Calculated properties

| Crystal | Symmetry | Case | Functional | Remark | Result | experimental value |
|---|---|---|---|---|---|---|
| ZrS3 | P21/m | +2.25% uniaxial strain along [100] | PBEsol on HSE06 bands with spin–orbit coupling | - | direction-averaged μ_e at 300 K 46.85 cm²/(V s); electron mobility parallel to the applied stress at 300 K 41.47 cm²/(V s); mean transverse electron mobility (⊥ to the loading axis, 300 K) 49.55 cm²/(V s); orientation-averaged mobility of holes at 300 K 30.84 cm²/(V s); hole mobility along the stress direction at 300 K 47.82 cm²/(V s); average μ_h normal to the stress axis at 300 K 22.35 cm²/(V s) | ZrS3 (P21/m): electron mobility 10.3 cm²/(V s) (2.3e+16 carriers per cm³, 289 K, Hall mobility, Hall effect) |
| wurtz-stannite GaCd2AgSe4 | Pmn2_1 | - | BLYP | doubtful: it includes the strain energy of another functional's geometry | formation energy -0.56 eV/atom | - |
| BaMgZn2 | Fm-3m | - | HSE12s | - | electronic density of states near the Fermi level (within about 0.2 eV) 0.671 states/eV per atom; average electron speed at the Fermi level 4.178 10⁵ m/s | - |
| NbV | Fd-3m | - | AM05 | - | lowest zone-center optical phonon frequency (negative if imaginary) 187.3 1/cm | - |
| Nb4W5 | P-3m1 | - | DFT-PBEsol | - | lowest zone-center optical phonon frequency (negative if imaginary) 109.8 1/cm | - |
| Au2Ga2SSe3 | C2 | - | DFT-r2SCAN | doubtful: this method may have relaxed the cell to another structure than the given one | static dielectric constant ε_0 11.4 | - |
| BaZn2Sn | R-3m | - | DFT-PBEsol | - | electronic density of states near the Fermi level (within about 0.2 eV) 0.646 states/eV per atom; average electron speed at the Fermi level 4.828 10⁵ m/s; modulus of rigidity (Hill average) 15.70 GPa; VRH-averaged elastic modulus E 41.47 GPa; elastic stiffness c11 72.22 GPa; elastic stiffness c12 32.08 GPa | - |
| LiGaSe2 | P-4m2 | - | DFT-r2SCAN | - | theoretical minimum direct band gap 1.806 eV | LiGaSe2 (Pna21): band gap 3.3 eV (powder, diffuse reflectance) |
| Ta2Nb2CN3 | P3m1 | - | DFT-r2SCAN | - | mass per unit volume 11.32 g cm⁻³; average nearest-neighbour interatomic distance 2.227 Å; unit cell dimension a 2.967 Å; cell length c 11.58 Å; mean Ta-site bond distance (CN = 6) 2.223 Å | - |
| Sn2PbS3 | P-3m1 | - | DFT (LDA) | - | atomic volume 23.7 Å^3/atom | - |
| Zr3S3Se2Te | Cm | - | vdW-DF-cx | - | electronic density of states near the Fermi level (within about 0.2 eV) 0.107 states/eV per atom | - |
| rhombohedral Bi2Te3 | - | at 3 GPa | rVV10 | - | theoretical minimum direct band gap 0.200 eV | Bi2Te3 (R-3m) at ambient pressure: smallest direct gap 0.18 eV |
| RuAl2 | Fm-3m | - | DFT-r2SCAN | - | formation energy -0.36 eV/atom | - |
| AgLi3Pd4Zr4 | Imm2 | - | PET-OMat-S (machine-learned potential) | doubtful: the cell and its end members may not have kept one structure | mixing energy relative to ZrPdAg and ZrPdLi in the I4mm structure -5.365 meV/atom | - |
| TiScO | P4/nmm | - | DFT-r2SCAN | - | atomic volume 13.3 Å^3/atom | - |
| Ni2GdB2C | I4/mmm | - | PBEsol+SOC | - | electronic density of states near the Fermi level (within about 0.2 eV) 0.461 states/eV per atom; largest on-site spin moment 6.717 μ_B; magnitude of the largest atomic orbital magnetic moment 0.030 μ_B | - |